Simulation summary

We ran r2SCAN+rVV10 on C8H22I4N2Pb [P21/c] and found that its number of electrons in occupied 2p states per N atom is 3.8, its centre of gravity of the occupied N 2p states with respect to the top of the valence band is -8.63 eV, its number of electrons in occupied 1s states per H atom is 0.7, its centre of gravity of the occupied H 1s states with respect to the top of the valence band is -5.93 eV, its number of electrons in occupied 6s states per Pb atom is 2.0 and its centre of gravity of the occupied Pb 6s states with respect to the top of the valence band is -6.91 eV.
When Cs3Tb2YTe6 [C2/m] is calculated with HSE (remark: 4f levels left out), the calculated band-gap energy is 1.9 eV.
We ran r²SCAN on Y2Ga3Sn3 [Pmmm] and found that its shear modulus is 27.5 GPa, its elastic modulus is 72.5 GPa, its Poisson's ratio is 0.32, its calculated density is 6.82 g cm⁻³, its bulk modulus (K) is 67.2 GPa and its universal anisotropy is 0.44.
We ran r²SCAN on ThCo2Ge2 [I4/mmm] and found that its number of electrons in occupied 4s states per Ge atom is 1.3, its normalized first moment of the occupied Ge 4s projected density of states about E_F is -9.21 eV, its number of electrons in occupied 4p states per Ge atom is 2.9 and its normalized first moment of the occupied Ge 4p projected density of states about E_F is -3.39 eV.
We ran r²SCAN on LaRhPdSn [P-6m2] and found that its La 5d projected DOS at the Fermi level (states/eV per La atom) is 0.51, its La 4f projected DOS at the Fermi level (states/eV per La atom) is 0.069, its Rh 4d projected DOS at the Fermi level (states/eV per Rh atom) is 0.40, its Pd 4d projected DOS at the Fermi level (states/eV per Pd atom) is 0.16, its Sn 5s projected DOS at the Fermi level (states/eV per Sn atom) is 0.026 and its Sn 5p projected DOS at the Fermi level (states/eV per Sn atom) is 0.57.
We ran r²SCAN on Sr5TaN4F2 [Amm2] and found that its single-crystal elastic constant C11 is 117 GPa, its single-crystal elastic constant C12 is 49.6 GPa, its single-crystal elastic constant C13 is 36.4 GPa, its single-crystal elastic constant C22 is 98.4 GPa, its single-crystal elastic constant C23 is 38.5 GPa and its single-crystal elastic constant C33 is 145 GPa.
We ran r2SCAN+rVV10 on CsGeH [P21/m] and found that its number of electrons in occupied 5p states per Cs atom is 5.9, its centre of gravity of the occupied Cs 5p states with respect to the top of the valence band is -10.00 eV, its number of electrons in occupied 4s states per Ge atom is 1.5, its centre of gravity of the occupied Ge 4s states with respect to the top of the valence band is -7.81 eV, its number of electrons in occupied 4p states per Ge atom is 3.0 and its centre of gravity of the occupied Ge 4p states with respect to the top of the valence band is -2.39 eV.
We ran r²SCAN on ScTiIrCu [F-43m] and found that its lightness (L*) is 73, its CIE a* is 7, its b* is 16 and its CIE 1976 a,b chroma is 17.
When TiC5H5Cl3 [P21/m] is calculated with r2SCAN+rVV10, the atomic volume is 14 Å3/atom. When TiC5H5Cl3 (P21/m) is measured, the volume is 14.71 Å³/atom (296 K, diffraction).
When HfCu4ZnAl2 [R-3m] is calculated with r²SCAN, the spectral reflectance R(λ) at 450 nm is 51 %, the spectral reflectance R(λ) at 550 nm is 52 %, the spectral reflectance R(λ) at 633 nm is 56 % and the spectral reflectance R(λ) at 650 nm is 57 %.
When Cu2Mg11O13 [C2/m] is calculated with r²SCAN, the electron effective mass along b is 1.4 m₀.
We ran r²SCAN on CaAu10In [Pmmm] and found that its worst-axis resistivity scaling figure of merit ρ_0 × λ is 23.3 ×10⁻¹⁶ Ω m².